Calculated properties

Experiment gives Pb2GeSe4 (α, monoclinic) a density of 6.74 g/cm³ (X-ray density). With DFT-HSE06, we obtain for Pb<sub>2</sub>GeSe<sub>4</sub> [#11] a density of 6.625 g/cc, a mean nearest-neighbor separation of 2.517 Å, a lattice parameter a of 7.124 Å, a lattice constant b of 6.933 Å, a length of lattice vector c of 8.546 Å and an angle between the a and c axes of the conventional cell of 107.5 °. Calculations on Cs2Eu2PAs [P4mm] with MGGAC yield a density of states within about 0.2 eV of the Fermi energy of 2.675 states/eV per atom, a spin polarisation in the vicinity of the Fermi level of 100 % and a maximum local spin moment of 6.614 μ_B. With DFT-HSE06, we obtain for Ti<sub>4</sub>Mo [#166] a computed energy band gap of 0.00 eV. Calculations on ScHfNO<sub>2</sub> [#24] ((001) in-plane biaxial strain of +2%) with DFT-HSE06 yield a longest Hf–neighbour distance in the first coordination sphere of 2.177 Å and a lattice strain perpendicular to the (001) planes of -1.533 %. With DFT-PBEsol, we obtain for Fe5Pb [P-3m1] (no spin) a volume of 12.4 Å³ per atom. With rev-vdW-DF2, we obtain for MoTaS<sub>4</sub> [#187] a density of 6.028 g/cc, a mean nearest-neighbor separation of 2.443 Å, a lattice parameter a of 3.245 Å, a length of lattice vector c of 12.24 Å and a mean distance d<sub>avg</sub> of the 6 nearest atoms from the Ta site of 2.459 Å. With MACE-MPA-0 (machine-learned potential), we obtain for Ti3Ga7 [C2/m] a G<sub>VRH</sub> of 61.23 GPa, a polycrystalline Young's modulus (Hill) of 154.5 GPa, a Hill-averaged Poisson ratio of 0.262, a longitudinal sound velocity v<sub>l</sub> (polycrystalline) of 5.322 km/s, an isotropic aggregate V<sub>S</sub> of 3.025 km/s and a Debye characteristic temperature from elastic data of 400.0 K. With DFT-r2SCAN, we obtain for K<sub>4</sub>AuI<sub>2</sub>Cl [#65] a volume of 39.9 Å³ per atom. With SevenNet-0 (machine-learned potential), we obtain for FePtPd<sub>3</sub>Ir<sub>3</sub> [#25] (remark: without LO-TO splitting) a top zone-centre optical mode of 192 cm⁻¹. With PET-MAD-S 1.6 (machine-learned potential), we obtain for Cs<sub>2</sub>ZnSi [#63] a volume of 37.8 Å³ per atom. As measured, unstrained LuVO4 (I41/amd) has a band gap of 3.87 eV (luminescence excitation spectra). Calculations on zircon-type LuVO<sub>4</sub> [#141] (uniaxial strain ∥ [110]: +0.5%) with DFT-HSE06 yield a computed energy band gap of 4.45 eV. With PET-OMat-S (machine-learned potential), we obtain for TiAgCuAl [F-43m] a volume of 15.3 Å³ per atom. With DFT-r2SCAN, we obtain for VAg3 [P63/mmc] a volume of 17.2 Å³ per atom. Calculations on Rb<sub>2</sub>PbCd<sub>2</sub>Se<sub>4</sub> [#12] with DFT (LDA) yield a computed energy band gap of 1.09 eV. With MVS, we obtain for MgMnSi [#129] (uniaxial strain ∥ [001]: +2.4%) a total magnetic moment per atom of 0.91 μB/atom. Calculations on TiSnPtS6 [P-31c] with sX-LDA yield a computed energy band gap of 1.22 eV. Calculations on Ga<sub>3</sub>P<sub>2</sub>As [#71] with DFT-r2SCAN yield an enthalpy of formation of -0.03 eV atom⁻¹. Calculations on Au2In4Pb [I4mm] with OFR2 yield a computed energy band gap of 0.00 eV. With DFT-HSE06, we obtain for ordered Sc<sub>0.625</sub>Ga<sub>0.375</sub>N [#35] a computed direct band gap of 2.213 eV and a ΔE relative to the P2/m configuration of -1.546 meV per atom. Calculations on Sr<sub>2</sub>SiGeH<sub>12</sub> [#166] ((0001) in-plane biaxial strain of -1.2%) with DFT-HSE06 yield a computed direct band gap of 3.397 eV, a hole effective mass m<sub>h</sub>* harmonically averaged over directions of 0.739 m_0, an E<sub>strained</sub> − E<sub>unstrained</sub> of 1.023 meV per atom and a ⟨σ<sub>∥</sub>⟩ (tension positive) of -1.174 GPa. With DFT-PBEsol, we obtain for MgHgSn<sub>2</sub>As<sub>4</sub> [#82] a compression modulus of 53 GPa. Calculations on SrCaNi<sub>2</sub>Al<sub>6</sub> [#38] (using the SrCaPt<sub>2</sub>Al<sub>6</sub> cell parameters) with DFT-PBEsol yield a density of states within about 0.2 eV of the Fermi energy of 0.532 states/eV per atom. With rigid-ion Morse (force field), we obtain for BaAl<sub>2</sub>TiO<sub>6</sub> [#146] (R3 ordering, 67% unlike pairs) a compression modulus of 96 GPa. With OFR2, we obtain for CaH<sub>2</sub> [#225] a median photon energy hν for optical transitions of 6.394 eV and an energy difference ΔE with respect to the P63/mmc phase of -25.93 meV per atom. With DFT-r2SCAN, we obtain for TiGa<sub>3</sub> [#221] (using the TiAl<sub>3</sub> cell parameters) a compression modulus of 104 GPa. Calculations on FePb<sub>2</sub>C<sub>6</sub>P<sub>6</sub> [#147] with DFT-HSE06 yield a computed energy band gap of 1.46 eV. With DFT-PBEsol, we obtain for Er<sub>2</sub>Pt<sub>2</sub>In [#127] an enthalpy of formation of -1.02 eV atom⁻¹. When unstrained Li3PO4 (Pmn21) is measured, the volume is 9.72 Å³/atom (diffraction). With DFT (LDA), we obtain for β-Li<sub>3</sub>PO<sub>4</sub> (uniaxial strain ∥ [100]: -1%) a volume of 9.2 Å³ per atom. With GW (G0W0 from PBE), we obtain for Ba2LaTaO6 [R-3] (+1.5% uniaxial strain along [1-100], other dimensions held) (remark: doubtful: the cells may differ in a second way, such as a distortion that only some of them made, so their differences needn't come from the stated change) a computed energy band gap of 4.94 eV. With r2SCAN+rVV10, we obtain for C<sub>10</sub>H<sub>7</sub>N<sub>3</sub> [#2] an enthalpy of formation of -0.01 eV atom⁻¹. Calculations on EuCu2Al [R-3m] with DFT-PBEsol yield a computed energy band gap of 0.00 eV. With HSE06+D3(BJ), we obtain for C4H5N3O2 [P1] (at 4.5 GPa) (remark: without LO-TO splitting) a top zone-centre optical mode of 3297 cm⁻¹.